First-principles data

| compound | space group | system | measured | theory | remark | calculated band gap [eV] |
|---|---|---|---|---|---|---|
| PbZn2STe2 | Imm2 | - | - | evGW0@r²SCAN | - | 1.3 |
| MgHgPb2As4 | I-4 | - | - | r²SCAN | - | 0.0 |
| Hf3Fe4Sn | R-3m | - | - | r²SCAN+rVV10 | - | 0.6 |
| Ca2LuPd7P3 | I-4m2 | - | - | GGA-PBEsol | - | 0.0 |
| famatinite-type In3GaAs4 | - | +1.5% uniaxial strain along [001] | unstrained In3GaAs4 (alloy, F-43m): band gap = 0.57 eV (13 K, photoluminescence) | CAM-B3LYP | - | 2.5 |
| K2InBiBr6 | R3 | - | - | DD-RSH-CAM | - | 2.4 |
| AuI | Cmcm | - | - | DFT-LDA | - | 1.3 |
| FePdPtAu5 | Pmm2 | - | - | optB88-vdW | not the ground state | 0.0 |
| Ga4GeSb2Te | Fmm2 | I-42m order | - | r²SCAN | doubtful | 0.4 |
| AgBi2S3Cl | P2_1/m | -1% biaxial strain in the (001) plane | - | PBE0@PBE | - | 2.2 |
| W3Co4Ag | P3m1 | - | - | DFT-LDA | - | 0.0 |
| Pd2SbTe3 | P-3m1 | - | - | HSE | - | 0.0 |
| 18R-SnSe2 | R-3m | at 2 GPa | SnSe2 (phase not stated) at ambient pressure: band gap = 1.0 eV (indirect, bulk) | B3PW91 | - | 1.4 |
| MgZn4STe4 | I-4m2 | - | - | GGA-PBEsol | - | 1.3 |
| BaCaCdP2 | Cmc2_1 | - | - | GGA-PBEsol | - | 0.8 |
| niobium diphosphide (NbP2) | C2/m | -1% biaxial strain in the (010) plane | - | HSE | - | 0.0 |